- rutile-type RuO2: PBEsol volume per atom 10.3 Å^3/atom [lab value: volume 10.45 Å³/atom (diffraction)]
- orthorhombic Fe9Ga7 [Cmmm, #65], (001) surface plane: r2SCAN surface energy 1.63 J m-2
- monoclinic TaNF2 [P2_1/c, #14]: PET-MAD, harmonic, on a structure that the potential relaxed and DFT didn't frequency of the softest zone-centre optic mode with a machine-learning interatomic potential (negative when imaginary) 94 cm⁻¹, ω_max(Γ) (MLIP, no LO-TO splitting) 848 cm⁻¹, minimum phonon frequency over cell-doubling q-points with a machine-learned interatomic potential (negative values denote imaginary frequencies) 14 cm⁻¹, imaginary soft-mode frequency from an ML potential (most negative value, 0 if none) 0 cm⁻¹, phonon ω_max (MLIP) 858 cm⁻¹, average phonon frequency from a machine-learning interatomic potential 351 cm⁻¹
- monoclinic LaSc2Ge3 [P2_1/c, #14]: r2SCAN calculated energy band gap 0.00 eV